## Ba2CrGaO5 (Imma)
r2SCAN results
net magnetic moment: 0.00 μB per atom

## rhombohedral Cd1 Eu1 (#166), on the lattice of CaCd
PBEsol results
net magnetic moment: 3.78 μB per atom

## tetragonal Cl1 Cu2 N1 (#77)
PBE results
net magnetic moment: 0.20 μB per atom

## orthorhombic Ba1 Co1 Ni1 O5 Sr1 (#47), at 4 GPa
PBE results
net magnetic moment: 0.47 μB per atom

## tetragonal F4 K1 Na1 Ni1 (#107), +2.4% biaxial strain in the (001) plane
LAK results
net magnetic moment: 0.29 μB per atom

## ScZrVMn (Pmmm), +4.5% shear strain between [100] and [010]
PW91 results
remark: not the ground state
net magnetic moment: 1.03 μB per atom

## VCoSi (P-62m), on the lattice of TiCoSi
LDA results
net magnetic moment: 0.19 μB per atom

## Cu3Au-type PtNi3
MS2 results
net magnetic moment: 0.69 μB per atom
lab value: saturation moment per atom 0.415 μB (Cu3Au type, 0 K, ordered state)

## rhombohedral I4 Mn1 Pb1 (#166), +1% biaxial strain in the (0001) plane, other dimensions held
PBE+D3(BJ) results
net magnetic moment: 0.83 μB per atom

## tetragonal Nb1 O6 Sr2 V1 (#123), -1.5% biaxial strain in the (001) plane
PBE results
net magnetic moment: 0.17 μB per atom

## monoclinic Mg3 Mn1 O4 (#12), +1.5% uniaxial strain along [001], other dimensions held
PBEsol results
net magnetic moment: 0.00 μB per atom

## Al1 Te4 V1, nanosheet
PBE results
net magnetic moment: 0.00 μB per atom

## hexagonal S1 Se1 V1 (#187), +2% biaxial strain in the (0001) plane, other dimensions held
r2SCAN+rVV10 results
net magnetic moment: 0.33 μB per atom

## Mn4Hg3Pd (Im-3m)
WC results
net magnetic moment: 0.00 μB per atom

## SrRuO3 (I4/mcm), +2.4% uniaxial strain along [100]
r2SCAN results
net magnetic moment: 0.40 μB per atom
lab value: unstrained SrRuO3 (orthorhombic perovskite, Pnma): saturation moment per atom 0.32 μB (single crystal, magnetization)

## orthorhombic Ba1 Mn4 O9 (#59)
r2SCAN results
net magnetic moment: 0.86 μB per atom

## orthorhombic Cr3 Hf2 N6 Zr1 (#38), +4.5% shear strain between [010] and [100]
PBE results
net magnetic moment: 0.67 μB per atom

## Fe12Ni11C6 (Fm-3m)
PBE results
net magnetic moment: 0.89 μB per atom

## MnNiS2 (R3m)
LDA results
remark: not the ground state
net magnetic moment: 0.48 μB per atom

## V6O7F5 (Amm2), Amm2 order with 43% unlike pairs
WC results
net magnetic moment: 0.61 μB per atom

## monoclinic B1 Fe2 Sb1 (#4), +0.75% biaxial strain in the (001) plane
PBE results
net magnetic moment: 0.92 μB per atom

## hexagonal Co3 Ge1 Nb2 (#194)
PBE results
net magnetic moment: 0.00 μB per atom

## rhombohedral Bi1 Mn2 O6 Sc1 (#146)
PBEsol results
net magnetic moment: 0.80 μB per atom

## hexagonal Mn1 O9 Sr3 Ti2 (#194)
r2SCAN results
net magnetic moment: 0.20 μB per atom

## alpha-Fe
PBE results
net magnetic moment: 2.17 μB per atom
lab value: saturation moment per atom 2.22 μB (bulk)

## tetragonal Al2 Fe1 Mn1 (#123), -1.5% uniaxial strain along [100]
PBEsol results
net magnetic moment: 0.62 μB per atom
lab value: unstrained Al2 Fe1 Mn1 (alloy, Pm-3m): saturation moment per atom 0.44 μB (2 K, SQUID)

## tetragonal Co1 Fe4 Ni5 (#123)
AM05 results
net magnetic moment: 1.48 μB per atom

## tetragonal Co1 Cu2 Si1 Te4 (#121)
PBE results
remark: not the ground state
net magnetic moment: 0.32 μB per atom

## Co2PtNi (Pmmm), on the lattice of Co2PtPd
PBE results
net magnetic moment: 1.20 μB per atom

## Cs2K4Mn2O5 (P42/mnm)
PBE+U results
net magnetic moment: 0.00 μB per atom

## CdMnSe2 (Cm), +2.25% uniaxial strain along [001], other dimensions held
PBE0 results
net magnetic moment: 0.00 μB per atom

## Ba2SbVO6 (P4/mmm), spins alternating (001) planes
PBE results
net magnetic moment: 0.00 μB per atom